Within r2SCAN meta-GGA, PrFeRu3Si4 (I4/mmm) (remark: 4f moments left out; the magnetic order is undecided) is found to have a net magnetic moment of 0.00 μB/atom. Within r2SCAN meta-GGA, ThFeCo2Ni2 (Cmmm) is found to have a calculated band gap of 0.00 eV. Cs2LiScSb2 (P-4m2) was studied in r2SCAN meta-GGA, where its formation energy equals -0.85 eV/atom. Within r2SCAN meta-GGA, BaPa2O6 (P-31m) is found to have a formation energy of -3.70 eV/atom. TlNdS2 (R-3m) was studied in HSE06 hybrid DFT (remark: 4f levels left out), where its calculated band gap equals 2.27 eV. KAu2O4 (I41/a) was studied in DFT (PBE), where its calculated band gap equals 0.00 eV. TlAg3Te2 (Ama2) was studied in DFT (PBE), where its calculated band gap equals 0.00 eV. Within DFT (PBE), Lu2Sc2Hf3O12 (P-1) is found to have a formation energy of -3.50 eV/atom. BiCuSCl2 (Cmcm) was studied in HSEsol, where its volume equals 21.2 Å³/atom. As measured, it has a volume of 21.81 Å³/atom (diffraction). Within r2SCAN meta-GGA, RbMn3O6 (Cm) is found to have a density of 3.95 g/cm³, an energy above competing phases of -3 meV/atom and a cohesive energy of 4.82 eV/atom. Within r2SCAN+U, V3MoO6 (R3) is found to have a calculated least direct gap of 0.84 eV. Within DFT (PBE), NaTe (P6_3/mmc) is found to have a formation energy of -0.69 eV/atom. Experiment gives NaTe (phase not stated) a formation enthalpy of -41.4 kcal/mol (298 K). Within r2SCAN meta-GGA, KMg2Mn2As3 (P4mm) is found to have a density of 3.68 g/cm³, an energy above competing phases of 28 meV/atom and a cohesive energy of 3.08 eV/atom. Within r2SCAN meta-GGA, Mn2TlSbTe (P3m1) is found to have a density of 6.26 g/cm³, an energy above competing phases of 27 meV/atom and a cohesive energy of 2.99 eV/atom. BaCrSe3 (P6_3/mmc) was studied in r2SCAN+rVV10, where its volume equals 24.7 Å³/atom. Within HSE06 hybrid DFT, double perovskite Ba2NiMoO6 (Fm-3m) is found to have a volume of 13.0 Å³/atom. As measured, it has a volume of 13.03 Å³/atom (diffraction).